KInS2 (space group R-3m, No. 166), +1.5% (0001) biaxial strain | HSE06@PBE | calculated band gap Eg: 2.82 eV
α-LiFeO2-type lithium indium oxide, -3.6% (001) biaxial strain, out-of-plane dimension fixed | DFT (PBEsol) | lowest optical-branch frequency at the BZ center (negative for an imaginary mode): 116.1 1/cm
Ag2CuSn (space group P3m1, No. 156), at p = 6 GPa | r2SCAN meta-GGA | volume per atom: 17.1 Å^3/atom
NiVBiO6 (space group Cc, No. 9) | r²SCAN+rVV10 | maximum site-projected spin moment: 1.014 Bohr magnetons
ScCuMn2S4 (space group P4/mmm, No. 123), at p = 8 GPa | MACE-MPA-0 (machine-learned potential) | volume per atom: 14.8 Å^3/atom
tungsten dioxide, freestanding sheet | optB88-vdW | valence band maximum below the vacuum level: 6.80 eV
TiTaAg2 (space group P2/m, No. 10) | PET-OMat-S (machine-learned potential) (remark: without LO-TO splitting) | ω_max(Γ): 188 1/cm
platinum silicide (space group Pm-3m, No. 221) | revTPSS | electronic density of states near the Fermi level (within about 0.2 eV): 0.309 states/eV per atom | mean Fermi speed: 10.16 10⁵ m/s | relative total energy (Pnma phase taken as zero): 381.6 meV per atom
Pt4SiGe3 (space group Pm), +1% biaxial strain in the (100) plane | r2SCAN meta-GGA | distance from platinum to the furthest atom in its first coordination sphere: 3.103 Å | strain along the (100) plane normal: -1.038 %
MoSeTe (space group R3m, No. 160) | optB88-vdW | calculated band gap Eg: 0.71 eV
Mg4OsN4 (space group P-43m, No. 215) | PET-OMat-S (machine-learned potential) | volume per atom: 12.7 Å^3/atom
PtNi6Al (space group P4/mmm, No. 123) | DFT (PBEsol) | enthalpy of formation: -0.23 eV/atom
rhombohedral copper scandium oxide | r2SCAN meta-GGA | lowest optical-branch frequency at the BZ center (negative for an imaginary mode): 139.7 1/cm
ZrSi5C6 (space group P3m1) | HSE03 | calculated band gap Eg: 1.38 eV
VS2 (space group P-3m1) | PBE+D3(BJ) (remark: without LO-TO splitting) | ω_max(Γ): 448 1/cm; vs observed: highest zone-centre phonon = 390 cm⁻¹ (powder, 5 K, far-infrared absorption in a CsI pellet)
Hf2ZrNbO8 (space group Pmm2, No. 25), +1% (001) biaxial strain | DFT (PBE) | energy relative to the unstrained structure: 3.660 meV per atom | average in-plane normal stress (+ tensile, − compressive): 5.454 GPa